Task: estimate the DFT-HSE06 result for Cs2CuVS4 (cesium copper vanadium sulfide) in Fddd, orthorhombic.
Answer: computed band-gap energy 2.29 eV

Task: estimate the G0W0 with spin-orbit coupling result for Ba3Zn2As2O2 in C2/m, monoclinic.
Answer: computed band-gap energy 1.44 eV

Task: estimate the r²SCAN+D4 result for LiI·H2O in Pmma, orthorhombic.
Answer: computed band-gap energy 4.31 eV

Task: estimate the r²SCAN+rVV10 result for Rb6OSe2 in P-3m1.
Answer: computed band-gap energy 1.96 eV

Task: estimate the DFT-HSE06 result for RbLiSiO3 in Cc.
Answer: computed band-gap energy 6.35 eV

Experiment gives KTaN2 (Pbca) a band gap of 2.5 eV (powder, diffuse reflectance).
Q: What does DFT-r2SCAN give for KTaN2 (potassium tantalum nitride) in Cm, monoclinic?
A: The computed band-gap energy is 1.95 eV.

Q: What does DFT-r2SCAN give for Hf2GeWN6 in R3?
A: The computed band-gap energy is 1.98 eV.

Q: What does r²SCAN+rVV10 give for NaCaLaN2 (sodium calcium lanthanum nitride) in P3m1, trigonal?
A: The computed band-gap energy is 2.03 eV.